Calculated properties

* K$_{2}$Ga$_{2}$IBr$_{5}$ in P1: LDA CBM effective mass 0.35 m₀
* Zn$_{3}$Mn$_{3}$Se$_{2}$Te$_{4}$ in P3m1: PBEsol theoretical electronic band gap 0.00 eV
* TaNi$_{2}$B$_{4}$ in Immm, at 4.5 GPa: HSE03 theoretical electronic band gap 0.00 eV
* C$_{12}$H$_{10}$Cl$_{2}$ZnN$_{2}$O$_{4}$ in P$\bar{1}$: evGW0@r2SCAN theoretical electronic band gap 5.59 eV
* ordered CdSe$_{0.5}$Te$_{0.5}$ in P$\bar{4}$m2, +1% strain applied along the [100] axis: CHGNet 0.3.0+D3(BJ) (machine-learned potential) lowest ω$_{opt}$(Γ) (< 0 if imaginary) 18.67 1/cm
* C$_{4}$H$_{8}$N$_{10}$O$_{8}$ in P$\bar{1}$, (010)-plane biaxial strain: +0.8%: HSE06+D3(BJ) theoretical electronic band gap 3.71 eV
* C$_{6}$Al$_{2}$Cl$_{10}$N$_{2}$Se$_{4}$ in P$\bar{1}$: PET-MAD-S 1.6+D3(BJ) (machine-learned potential) V/N 23.3 Å³ per atom
* SbNO in I2$_{1}$2$_{1}$2$_{1}$, -1.5% strain applied along the [001] axis: r2SCANh theoretical lowest direct band-gap energy E$_{dir}$ 2.778 eV
* ZrTaSe$_{2}$Te$_{2}$ in P$\bar{3}$m1: r2SCAN+D3(BJ) DOS near E$_{F}$ (about ±0.2 eV) 0.458 states/eV per atom
* CsSnI$_{2}$Br perovskite in P4/mmm: HSE06@PBE theoretical electronic band gap 0.61 eV; vs observed: CsSnI2Br (phase not stated): optical gap 1.37 eV (Tauc plot)
* VW$_{3}$O$_{8}$ in Immm: PBEsol V/N 10.8 Å³ per atom
* RbCoO$_{6}$Br in P312: PBEsol ΔE$_{f}$ -0.56 eV/atom
* C$_{5}$FeO$_{5}$ in C2/c, at 8 GPa: HSE06+D3 lattice parameter a 10.69 angstrom, b-axis lattice constant 6.132 angstrom, unit-cell parameter c 8.371 angstrom, ρ$_{calc}$ 2.517 g/cc, average nearest-neighbor distance 1.196 angstrom, minimum first-shell coordination distance d$_{min}$ of Fe 1.749 angstrom; vs observed: C5FeO5 (C2/c): a = 11.71, b = 6.8, c = 9.28 Å (X-ray diffraction, on the paper's own axes)
* Lu6TeSSe in Cm, no. 8: r²SCAN DOS near E$_{F}$ (about ±0.2 eV) 0.649 states/eV per atom
* Hf$_{6}$AlGaN$_{2}$ in Amm2, [001] axis strained by +1.6%, remaining dimensions unchanged: r²SCAN average nearest-neighbor distance 2.360 angstrom, minimum first-shell coordination distance d$_{min}$ of Hf 2.242 angstrom, maximum distance from Hf to its first-shell neighbors 2.265 angstrom
* Au$_{3}$Ag$_{4}$Si in P4/mmm, at 9 GPa: vdW-DF-cx theoretical electronic band gap 0.00 eV
* Na$_{2}$CoS$_{2}$ in Ibam: HSE06 (remark: doubtful: it relaxed to a cell whose proportions differ from the given one's by over 8%) V/N 21.1 Å³ per atom
* Sr$_{2}$MgBi$_{2}$ in Cmc2$_{1}$: PBEsol directional harmonic mean hole mass ⟨1/m$_{h}$*⟩⁻¹ 0.148 m₀
* MgBe3Se4 in P-43m, +3% biaxial strain in the (001) plane, other dimensions held: r²SCAN directional harmonic mean hole mass ⟨1/m$_{h}$*⟩⁻¹ 0.507 m₀, elastic strain energy 16.25 meV per atom, mean biaxial stress (tension positive) 4.271 GPa
* In2B3N3P2 in I-4m2: rSCAN DOS near E$_{F}$ (about ±0.2 eV) 0.284 states/eV per atom
* RbZnInCl$_{6}$ in P312: PBEsol+D3 VRH shear modulus G 7.04 GPa, polycrystalline Young's modulus (Hill) 18.84 GPa, elastic constant C$_{11}$ 43.75 GPa, elastic constant C$_{12}$ 21.88 GPa, elastic constant C$_{13}$ 16.45 GPa
* C$_{10}$H$_{7}$N$_{3}$ in P$\bar{1}$, (010)-plane biaxial strain: -1.2%: HSE12s theoretical lowest direct band-gap energy E$_{dir}$ 3.041 eV
* vanadium ditelluride (VTe$_{2}$) in R3m, at 1.5 GPa: rev-vdW-DF2 lattice parameter a 3.570 angstrom, unit-cell parameter c 19.60 angstrom, ρ$_{calc}$ 7.051 g/cc, average nearest-neighbor distance 2.686 angstrom, minimum first-shell coordination distance d$_{min}$ of Te 2.683 angstrom, maximum distance from Te to its first-shell neighbors 2.693 angstrom
* BeHgCuTe$_{3}$ in Imm2: BEEF-vdW (remark: doubtful: it includes the strain energy of another functional's geometry) ΔE$_{f}$ -0.07 eV/atom
* BaLaBiZrO6 in R3: PBEsol theoretical electronic band gap 3.15 eV
* Mg$_{4}$Hf$_{4}$Cu$_{3}$AgZn$_{4}$ in P$\bar{4}$3m: r²SCAN ΔE$_{f}$ -0.15 eV/atom
* ScAuAl in P$\bar{6}$2c: SG4 V/N 18.1 Å³ per atom
* NiCu$_{4}$ in P4$_{2}$/m, at 12 GPa: MS1 DOS near E$_{F}$ (about ±0.4 eV) 0.471 states/eV per atom
* IrSbS in P2$_{1}$/c: TM directional harmonic mean hole mass ⟨1/m$_{h}$*⟩⁻¹ 0.413 m₀
* InAl$_{3}$BP$_{5}$ in R3m: LDA V/N 19.2 Å³ per atom
* Al2HfVN4 in R3m, on the lattice of Cr2HfVN4: r²SCAN DOS near E$_{F}$ (about ±0.2 eV) 0.228 states/eV per atom
* strontium indate (SrIn$_{2}$O$_{4}$) in Ama2: HSE06 theoretical lowest direct band-gap energy E$_{dir}$ 2.809 eV; vs observed: SrIn2O4 (tunnel structure, Pnma): band gap 3.6 eV